Computed values

Task: estimate the rev-vdW-DF2 result for Ni₂CuSn (Fm3̄m, #225) (uniaxial strain ∥ [110]: +1%).
Answer: calculated bandgap 0.0 eV

Task: estimate the DFT (r2SCAN) result for ordered Ba₀.₅Sr₀.₅PtGe₃ (Amm2, #38) (remark: doubtful).
Answer: mean density of states in a window of roughly ±0.2 eV centred on EF 0.315 states/eV per atom

Task: estimate the r²SCAN+rVV10 result for BaMg₆Cu₂Au₂ (Amm2, #38).
Answer: mean density of states in a window of roughly ±0.4 eV centred on EF 0.505 states/eV per atom

Task: estimate the WC result for Rh5RuAl6 (Cmmm).
Answer: mean density of states in a window of roughly ±0.4 eV centred on EF 0.184 states/eV per atom

Q: What does DFT (LDA) give for AuAlSnSe₄ (P1, #1)?
A: The atomic volume is 24 Å³/atom.

Q: What does hybrid DFT (HSE06) give for Sc2TaN3O (Immm)?
A: The heat of formation is -1.6 eV atom⁻¹.

Task: estimate the DFT (LDA) result for NbPtS₃Se (P3m1, #156).
Answer: mean density of states in a window of roughly ±0.2 eV centred on EF 0.404 states/eV per atom

Q: What does DFT-PBEsol give for Nb3Se4 (P63/m)?
A: The c33 is 173.9 GPa, the c44 is 67.36 GPa, the ν (Hill average) is 0.259, the isotropic aggregate VP is 4.753 km/s, the transverse sound velocity vt of the polycrystalline aggregate is 2.711 km/s and the Debye temperature from elastic constants is 324.3 K.

Q: What does DFT-PBEsol give for TiNi₄Ag (F4̄3m, #216) (at a pressure of 10 GPa)?
A: The mean density of states in a window of roughly ±0.2 eV centred on EF is 0.647 states/eV per atom.

Q: What does DFT-PBEsol give for YScTa2O8 (I-4)?
A: The me* is 3.11 m_0.

Q: What does r²SCAN+SOC give for Ca₂LaPt₂PdGa₃ (Amm2, #38) (at a pressure of 3 GPa)?
A: The atomic volume is 20 Å³/atom.

Q: What does DFT (r2SCAN) give for Li2Cu2O3 (I41/amd)?
A: The atomic volume is 12 Å³/atom.

Task: estimate the EAM (force field) result for Co₂Cu₅Ni₅ (C2/m, #12) (+0.75% isotropic strain within the (001) plane).
Answer: energy difference ΔE with respect to the unstrained lattice 0.705 meV per atom and average in-plane stress (tensile positive) 1.300 GPa

Q: What does DFT (LDA) give for AlBN2 (C2/m) (remark: doubtful: it includes the strain energy of another functional's geometry)?
A: The heat of formation is -1.1 eV atom⁻¹.

Q: What does PET-MAD-S 1.6 (machine-learned potential) give for hexagonal tungsten disilicide (uniaxial strain ∥ [11̄00]: -1.6%)?
A: The atomic volume is 13 Å³/atom.
As measured, unstrained WSi2 (I4/mmm) has a volume of 13.48 Å³/atom (diffraction).

Q: What does r²SCAN+D3(BJ) give for Ta3TeSe5 (Cm)?
A: The calculated bandgap is 0.0 eV.

Task: estimate the hybrid DFT (HSE06) result for ScIrCoGe (F4̄3m, #216) (at a pressure of 20 GPa).
Answer: net magnetization 0.3 μ_B/atom

Task: estimate the optB88-vdW result for Ga2Te5 (I4/m) (+3.38% shear strain between [001] and [100]) (remark: doubtful).
Answer: hole eff. mass (directional harmonic avg.) 0.467 m_0

Q: What does r²SCAN50 give for MgZnBi4Se8 (R3m) (on the lattice of MgZnIn4Se8)?
A: The calculated smallest valence-to-conduction band gap at the same k-point is 2.270 eV.

Q: What does hybrid DFT (HSE06) give for NaCu2VS4 (P-42m)?
A: The density is 2.693 g/cc, the average nearest-neighbor distance ⟨dNN⟩ is 2.281 Å, the a is 5.439 Å, the lattice constant c is 6.861 Å and the average distance from the S site to its 3 nearest neighbors is 2.259 Å.

Task: estimate the HSE12s result for Mg₂Sc₆O (Fm3̄m, #225) (-1.5% isotropic strain within the (110) plane).
Answer: calculated bandgap 0.0 eV

Task: estimate the hybrid DFT (HSE06) result for ordered inverse spinel zinc orthotitanate (-1.5% isotropic strain within the (001) plane).
Answer: calculated bandgap 4.1 eV
Experimentally, unstrained Zn2TiO4 (cubic inverse spinel, Fd-3m) has an optical gap of 3.44 eV (direct Tauc plot, phase assigned within multiphase powder, diffuse reflectance Tauc plot).

Task: estimate the hybrid DFT (HSE06) result for Cs₂TiF₂Br₂Cl₂ (Fmmm, #69).
Answer: density 3.359 g/cc, average nearest-neighbor distance ⟨dNN⟩ 2.513 Å, unit cell dimension b 10.32 Å and average distance from the Ti site to its 2 nearest neighbors 1.824 Å

Q: What does PBEsol+DMFT give for Mn4Ir2Co (R-3m) (on the lattice of Ti4Ir2Co)?
A: The long-time d-shell moment in the paramagnet (maximum over sites) is 4.027 Bohr magnetons and the largest instantaneous d-electron local moment is 4.125 Bohr magnetons.